Calculated properties

Formula	Symmetry	Case	experiment	Theory	Remark	Result
rhombohedral tricalcium silicate	-	-	refractive index = 1.723 (hatrurite, at 589 nm, in the basal plane), refractive index = 1.718 (hatrurite, at 589 nm, along c)	r2SCAN	-	n (E ⊥ c) 1.763; n_c 1.746
rhombohedral ordered SrTe0.5Se0.5	R-3m	-	-	r2SCAN+rVV10	-	nearest-neighbour Sr–Se distance 3.16 angstrom; nearest-neighbour Sr–Te distance 3.29 angstrom
rhombohedral nickel(II) telluride	R-3m	-	-	r2SCAN+rVV10	-	average Ni vibrational frequency ω_av 190 cm^-1; average Te vibrational frequency ω_av 120 cm^-1
wurtzite cadmium telluride	-	-	CdTe (F-43m): electronic permittivity = 7.1; CdTe (zincblende, F-43m): refractive index = 2.7 (298 K)	r2SCAN and r2SCAN+rVV10	-	high-frequency relative permittivity 7.27; ionic contribution to the dielectric constant 2.83; optical index n 2.70; birefringence magnitude 0.020; reflectance R (hν < E_g) 0.211; α_e 11.2 Å³ per formula unit
tetragonal MnAl2Te4	I-4	-	-	r2SCAN+rVV10	-	average Mn vibrational frequency ω_av 155 cm^-1; average Al vibrational frequency ω_av 279 cm^-1; average Te vibrational frequency ω_av 101 cm^-1
monoclinic SrPdF5	C2/c	-	-	r2SCAN	-	average Sr vibrational frequency ω_av 139 cm^-1; average Pd vibrational frequency ω_av 233 cm^-1; average F vibrational frequency ω_av 267 cm^-1
trigonal Mo2TeSeS2	P3m1	600 K	-	r2SCAN+rVV10	metallic, and in good metals electrons carry most of the heat; the lattice part leaves out scattering by electrons, so may be too high	phononic part of the thermal conductivity for heat flow along the crystallographic a axis 26 W/(m K); phonon thermal conductivity along b 26 W/(m K); phonon thermal conductivity parallel to c 0.38 W/(m K)
triclinic MgGa2TeSe3	P1	-	-	r2SCAN and r2SCAN+rVV10	-	RI for light linearly polarised in the direction θ = 80° (from z), φ = −47° (from x) 2.496; RI for light linearly polarised in the direction θ = 79° (from z), φ = 46° (from x) 2.511; RI for light linearly polarised in the direction θ = 15° (from z), φ = −179° (from x) 2.577
trigonal Sr3Al2MoO9	P-3m1	-	-	r2SCAN	-	position of the strongest infrared absorption band 301 cm^-1; IR intensity of the most intense mode 4298 km/mol; total infrared intensity 17134 km/mol; largest ω_LO among the polar modes 828 cm^-1
hexagonal Zr5Sn3P	P6_3/mcm	-	-	r2SCAN	-	square root of the c-axis mean-square displacement (MSD) of Zr at 298 K 0.072 angstrom; Zr RMS displacement ⊥ c at 298 K 0.068 angstrom; square root of the c-axis mean-square displacement (MSD) of Sn at 298 K 0.081 angstrom; Sn RMS displacement ⊥ c at 298 K 0.066 angstrom; square root of the c-axis mean-square displacement (MSD) of P at 298 K 0.072 angstrom; P RMS displacement ⊥ c at 298 K 0.074 angstrom
tetragonal Ag3SbS4	I-42m	-	-	r2SCAN	-	largest ω_LO among the polar modes 355 cm^-1
hexagonal BaYbSi4N7	P6_3mc	300 K	-	r2SCAN	-	frequency ω at which the normalized cumulative κ_L reaches 50% 67 cm^-1; frequency ω at which the normalized cumulative κ_L reaches 90% 211 cm^-1